## platinum diselenide (space group #12)
BEEF-vdW results
remark: doubtful: it relaxed to a cell whose proportions differ from the given one's by over 8%
volume: 24.7 Å³/atom
expt.: PtSe2 (P-3m1): volume 20.18 Å³/atom (diffraction)

## HfZrV₁₀ (space group #12)
PBEsol results
volume: 14.4 Å³/atom

## Zr₃C₂Si (space group #194)
HSE06 results
volume: 15.0 Å³/atom

## carbon ditelluride (space group #205), at p = 3 GPa
rVV10 results
volume: 29.4 Å³/atom

## FeRh2In (space group P4/mmm), -3% uniaxial strain along [100]
MACE-MPA-0 (machine-learned potential) results
volume: 15.2 Å³/atom

## Sc2Hf2O7 (space group C2/m)
r2SCAN+D3(BJ)-ATM results
volume: 14.4 Å³/atom

## PdSnBi₂ (space group #65)
PET-OMat-S (machine-learned potential) results
volume: 28.1 Å³/atom

## Ti₂AgCu (space group #99)
HSE06 results
volume: 15.6 Å³/atom